DFT results

Formula & Symmetry & Case & experiment & Theory & Remark & Ionization energy [eV] \\
\hline
(010)-oriented monoclinic SrYAuSe₃ surface & P2₁/m & 10.2 Å slab & - & GAM & - & 5.23 \\
(010)-oriented orthorhombic BiInSe₃ surface & Pnma & 4.1 Å slab & - & r2SCAN & - & 6.18 \\
(001)-oriented trirutile ZnTa₂O₆ surface & - & 18.3 Å slab & - & AM05 & - & 6.87 \\
Pt₂SSe₃ & - & atomically thin sheet & - & TM & - & 5.91 \\
Sc2S3 & P-3m1 & sheet, 1 layer & - & rMS-RPBEl & - & 7.10 \\
monoclinic Hf₂SnS₄Se₂ & Cm & atomically thin sheet, 2 monolayers & - & WC & doubtful & 6.06 \\
Hf₂PtSe₄Te₂ & - & neutral antisite Te on the Se sublattice (TeSe) (site 2 of 4) in a sheet, supercell size: 27 atoms & - & r2SCAN & - & 4.97 \\
Co2P2O7 & C2/m & (110) surface, 10.0 Å film & - & HSE06 & - & 7.77 \\
Bi₅Sb₇ & - & thin (010)-oriented layer, ~13 Å slab cut parallel to {11-20} of the hexagonal parent structure, with As occupying the outermost Sb sites & - & r2SCAN & - & 4.55 \\
BaSeS & Cmcm & sheet, 1 layer & - & r2SCAN+D3(BJ) & - & 4.98 \\
(010)-oriented orthorhombic Ir₂S₃ surface & Pbcn & 9.0 Å slab & - & mBEEF & - & 5.61 \\
(100)-oriented monoclinic CuSn₂GaO₄ surface & C2/m & 16.9 Å slab & - & HISS & - & 5.25 \\
(010)-oriented monoclinic Ba₂BiSbO₆ surface & - & 6.0 Å slab & - & LDA & - & 5.07 \\
(11-20)-oriented trigonal CsYMnBr₆ surface & P312 & 10.5 Å slab & - & HSE06 & - & 7.10 \\
(010)-oriented orthorhombic HgZnTe₂ surface & Pna2₁ & 8.9 Å slab & - & r2SCAN+rVV10 & - & 5.44 \\
(11-20)-oriented trigonal BaOsFeO₆ surface & P312 & 7.6 Å slab & - & PBEsol & - & 5.20 \\
(11-20)-oriented trigonal NaIrS₂ surface & P-3m1 & 9.1 Å slab & - & HSE06 & - & 5.06 \\
(100)-oriented layered perovskite NaLaTiO₄ surface & - & 9.4 Å slab & - & HSE12s & - & 5.81 \\
(110)-oriented cubic KVCl₆ surface & F-43m & 10.2 Å slab & - & HISS & - & 8.70 \\
In₂S₃ & - & atomically thin sheet & - & HSE12 & - & 7.67 \\
SrTiO3 & P21/m & (010) surface, 7.7 Å film & SrTiO3 (cubic perovskite, Pm-3m): ionisation energy = 7.5 eV ((001) face, photoelectron spectroscopy) & WC & - & 4.87 \\
monoclinic ZrSn₂S₅Se & Cm & atomically thin sheet, 2 monolayers & - & rVV10 & - & 6.24 \\
GeSe & - & Al replacing Ge (AlGe) in a sheet, 6.25% Al doping & - & PBEsol & doubtful & 4.72 \\
(010)-oriented orthorhombic KTlCu₂Cl₄ surface & I222 & 11.0 Å slab & - & PBEsol & - & 5.81 \\